compound, symmetry, case, lab value, functional, remark, result
monoclinic NbTaW2, P2/m, "neutral antisite niobium on the tungsten sublattice, 32-atom cell, μi = μi(pure element)", -, DFT-PBEsol, -, defect formation enthalpy ΔHf 0.16 eV
trigonal C6Si5Sn, P3m1, "aluminum atom occupying a silicon lattice site (site 1 of 5), 1/15 substitution", -, MACE-MPA-0 (machine-learned potential), -, substitutional energy 0.35 eV
TiSi2, -, "(001) film, about 9 Å thick", -, DFT (LDA), -, mean density of states in a window of roughly ±0.2 eV centred on EF 0.777 states/eV per atom
Cu2CdSnTe2S2, Fmm2, -, -, r2SCAN+rVV10, -, mean atomic volume 25.1 Å³ per atom
rhombohedral NiPd(11-20), R-3m, d_slab = 4.0 Å, -, MEAM (force field), -, surface energy 1.61 J m⁻²
monoclinic S3SeSnV, P21/m, "atomically thin sheet, 1 layer thick", -, PBE+D3(BJ), -, total magnetic moment per atom 0.14 μB per atom
SrCaTi2O6, I-42m, "In substituting for Ti, 1 in 8", -, DFT-PBEsol, -, lattice constant a 5.457 angstrom; unit-cell edge length c 7.887 angstrom; average nearest-neighbor distance at the 6-coordinate dopant site 2.099 angstrom; relative change in mean atomic volume 2.603 %
Se, C2, -, "Se (amorphous): Young's modulus 9.62 GPa, Poisson's ratio 0.33; Se (gray, P3121): shear modulus 6.46 GPa", rVV10, -, modulus of rigidity (Hill average) 14.84 GPa; polycrystalline Young's modulus (Hill) 37.49 GPa; Poisson's ratio from the Hill-averaged bulk and shear moduli 0.263
RuO2, P42/mnm, "(001) surface, 6.2 Å film", -, DFT-PBEsol, -, mean density of states in a window of roughly ±0.2 eV centred on EF 0.572 states/eV per atom
beta-Si3N4, P63/m, -, "Si3N4 (γ, spinel, Fd-3m): band gap 5.05 eV", PBE0, -, calculated largest energy gap near the Fermi level 6.632 eV; calculated energy gap between occupied and unoccupied states 6.632 eV
δ-GaSe, P63mc, "sheet, 1 layer", GaSe (phase not stated): electron affinity 3.35 eV, r2SCAN+D3(BJ), -, electron affinity χ 3.50 eV
tetragonal Hf2O8SnZr, I-42m, -, -, DFT-PBEsol, -, electron band mass 0.85 m_0
trigonal C3HfTa2(10-10), P-3m1, d_slab = 11.0 Å, -, DFT-PBEsol, -, WF 4.48 eV
monoclinic HfO4V(100), P21, d_slab = 4.8 Å, -, DFT-r2SCAN, -, maximum site-projected spin moment 0.672 μ_B
trigonal GeSSe, P-3m1, "neutral selenium vacancy, 54-atom cell, μi = μi(pure element)", -, vdW-DF-cx, doubtful: it includes the strain energy of another functional's geometry, defect formation enthalpy ΔHf 0.54 eV
β-Sn3N4, P63/m, "Ga substituting for Sn, 1 in 12", "undoped Sn3N4 (γ, spinel, Fd-3m): band gap 1.6 eV (direct, approximate)", DFT-r2SCAN, -, calculated largest energy gap near the Fermi level 0.868 eV; calculated energy gap between occupied and unoccupied states 0.000 eV
cubic LiPZn(110), F-43m, d_slab = 14.2 Å, -, PBE+D3(BJ), -, VBM depth below vacuum 4.12 eV
orthorhombic NiPtSi2(110), Pmc21, d_slab = 8.8 Å, -, DFT (LDA), -, WF 4.96 eV
orthorhombic AlGaTi2(110), Pmmm, d_slab = 9.3 Å, -, PET-MAD-S 1.6 (machine-learned potential), -, surface energy 1.84 J m⁻²
orthorhombic AgCu2Sn, Pmmn, -, -, DFT-PBEsol, -, mean atomic volume 15.3 Å³ per atom
monoclinic GeSi, C2/c, -, -, DFT-PBEsol, -, E_f 0.13 eV per atom
tetragonal MgO4Zn3, P-4m2, "phosphorus atom occupying an oxygen lattice site (next to 4 Zn), 1/16 substitution", "MgO4Zn3 (alloy, P63mc): band gap 3.83 eV (film, optical absorption)", B3LYP, -, calculated largest energy gap near the Fermi level 0.724 eV; calculated energy gap between occupied and unoccupied states 0.000 eV; maximum site-projected spin moment 0.289 μ_B
AuTlI4, P21/c, "sheet, 1 layer", -, HSE06@PBE, -, calculated Eg (direct) 1.373 eV
cubic MgTe(110), F-43m, d_slab = 6.9 Å, -, DFT-PBE, -, electron affinity χ 3.35 eV